Q: What does mBJ give for Cd3SSeTe (Cm, monoclinic)?
A: The direction-averaged hole mass mh (harmonic mean) is 0.407 m_0.

Task: estimate the PBE+D3(BJ) result for stannic oxide (P63mc, hexagonal) (under biaxial strain of +4.5% in the (0001) plane, other dimensions fixed) (remark: doubtful).
Answer: calculated direct band gap 0.954 eV
As measured, unstrained SnO2 (P42/mnm) has a band gap of 3.6 eV (300 K, optical).

Task: estimate the GGA-PBE result for a 2D sheet of SSeW.
Answer: calculated band gap 1.83 eV

Task: estimate the GGA-PBE result for 3C-carborundum (-1.5% strain along [001], no Poisson relaxation).
Answer: direction-averaged hole mass mh (harmonic mean) 0.492 m_0, energy relative to the unstrained structure 2.888 meV atom⁻¹ and uniaxial stress (tension positive) -5.799 GPa
Experiment gives unstrained SiC (3C, F-43m) a hole mass of 0.45 m_e.

Task: estimate the DFT-LDA result for copper gallium selenide (P4/mmm, tetragonal).
Answer: density of states N(E) averaged over approximately EF ± 0.2 eV 0.387 states/eV per atom, average vF 7.828 10⁵ m/s and total energy with respect to the I-42d structure 202.1 meV atom⁻¹

Task: estimate the GGA-PBEsol result for AlF5Ni (C2/m, monoclinic) (-1.6% equibiaxial strain in (001)).
Answer: volume per atom 11.0 Å^3/atom

Q: What does GGA-PBE give for L12 Pt3Mn (Pm-3m) (spins alternating (111) planes)?
A: The net spin moment is 0.00 Bohr magnetons per atom.
In the lab, Pt3Mn (Pm-3m) shows a saturation moment per atom of 1.01 μB.

Q: What does GGA-PBE give for AgOSY (I-4m2, tetragonal)?
A: The formation energy from the elements is -1.52 eV per atom.

Q: What does MACE-MPA-0+D3(BJ) (machine-learned potential) give for ordered InTe0.25Se0.25S0.5 (P3m1, trigonal)?
A: The isotropic shear modulus μ (Hill approximation) is 12.22 GPa, the VRH Young's modulus is 31.49 GPa, the C11 is 60.84 GPa, the C12 is 22.70 GPa, the C13 is 10.24 GPa and the C33 is 31.72 GPa.

Q: What does GGA-PBE give for Ba2ScSbO6 (Fm-3m)?
A: The bulk elastic modulus is 136 GPa.

Task: estimate the SevenNet-l3i5 (machine-learned potential) result for C15 V2Zr (-1% equibiaxial strain in (110)).
Answer: volume per atom 16.6 Å^3/atom
When unstrained V2Zr (Fd-3m) is measured, the volume is 17.23 Å³/atom (diffraction).

Task: estimate the GW (G0W0 from PBEsol) result for 2H-copper(I) gallium oxide (P63/mmc, hexagonal) (-0.8% equibiaxial strain in (0001)).
Answer: calculated band gap 1.87 eV
As measured, unstrained CuGaO2 (phase not stated) has an optical gap of 3.6 eV (direct absorption edge, at F and L points).